[LDA] GaCl3, ultrathin sheet (remark: doubtful): mh* (harmonic average over directions) = 0.879 m_0
[PBE] triclinic GaSiGe2 (P1), P1 ordered phase, 62% dissimilar pairs (remark: doubtful: it includes the strain energy of another functional's geometry): relative energy E_rel (reference: P2 ordering) = -3.121 meV atom⁻¹
[LAK] orthorhombic Hf2ZrWSi4 (Pmm2): density of electronic states g(E) within roughly 0.2 eV on either side of the Fermi level = 0.436 states/eV per atom
[PET-OMat-S (machine-learned potential)] LaGe2 (P6/mmm) (remark: without LO-TO splitting): highest optical phonon frequency at Γ = 180 1/cm
[PBEsol] monoclinic NbVO5 (Cm): theoretical electronic band gap = 1.60 eV
[LDA] tetragonal KHF2, uniaxial strain ∥ [110]: -1.5%: V/N = 12.1 Å^3/atom [measured: unstrained KHF2 (I4/mcm): volume 13.68 Å³/atom (diffraction)]
[GFN1-xTB (tight binding)] tetragonal ZrSi5N8 (I-4) (remark: without LO-TO splitting): highest optical phonon frequency at Γ = 839 1/cm
[PBEsol] InScZnO4 (R3m), +2% uniaxial strain along [11-20], other dimensions held: mh* (harmonic average over directions) = 1.963 m_0
[rVV10] hexagonal SnZrS2Te2 (P-6m2): lowest optical phonon frequency at Γ (imaginary shown as negative) = -97.75 1/cm
[HSEsol] GaS, sheet, +4.8% biaxial strain in its plane: electron affinity χ = 4.50 eV
[BLYP] cubic Ba3PbF8 (Pm-3m): V/N = 20.5 Å^3/atom
[r2SCAN] tetragonal CsRbSn2Br6 (P4/mmm), under biaxial strain of +3% in the (100) plane: theoretical direct gap Eg,dir = 0.857 eV
[PBE0@PBE] orthorhombic CsSrBr3 (Pnma), (001) in-plane biaxial strain of +3%, no out-of-plane cell relaxation: theoretical direct gap Eg,dir = 6.220 eV
[PBE] rhombohedral AgF2H (R-3m): Voigt–Reuss–Hill shear modulus = 4.99 GPa, E_VRH = 14.32 GPa, elastic tensor component C11 = 41.05 GPa, elastic tensor component C12 = 30.70 GPa, elastic tensor component C13 = 35.01 GPa
[optB86b-vdW] hexagonal WS2: elastic tensor component C13 = 10.73 GPa, elastic tensor component C33 = 50.23 GPa, elastic tensor component C44 = 16.82 GPa, Voigt-Reuss-Hill Poisson ratio ν_VRH = 0.208
[PET-OMat-S (machine-learned potential)] cubic KGeI3: V/N = 42.3 Å^3/atom
[SevenNet-l3i5 (machine-learned potential)] trigonal Cu4ScGa3O8 (P-3m1): elastic tensor component C44 = 27.21 GPa, Voigt-Reuss-Hill Poisson ratio ν_VRH = 0.349, vL (polycrystal) = 6.239 km s⁻¹, transverse acoustic velocity vT in polycrystalline form = 3.007 km s⁻¹, Debye temperature from elastic constants = 442.4 K
[PBE] AgAsO3 (C2/c): average As-site bond length (4 nearest neighbors) = 1.736 Å
[PBE] cubic LiCoAl2 (Fm-3m): incompressibility = 109 GPa
[LDA] wurtzite CdSe (P63mc): V/N = 27.3 Å^3/atom [measured: volume 28.05 Å³/atom (diffraction)]
[PBE] rhombohedral Ga2Al3Sb4As (R3m): V/N = 28.8 Å^3/atom
[PBEsol] trigonal CoZnTe2 (P-3m1), uniaxial strain ∥ [11-20]: -1.5%: density of electronic states g(E) within roughly 0.2 eV on either side of the Fermi level = 0.694 states/eV per atom, Fermi-surface average of vF = 4.389 10⁵ m/s, strain energy = 1.136 meV atom⁻¹, uniaxial stress (+ tensile, − compressive) = -1.118 GPa
[MACE-MPA-0 (machine-learned potential)] tetragonal Co2Ag (P4/mmm): V/N = 17.4 Å^3/atom
[PBEsol] orthorhombic Fe3Co6InAl2 (Immm): V/N = 11.7 Å^3/atom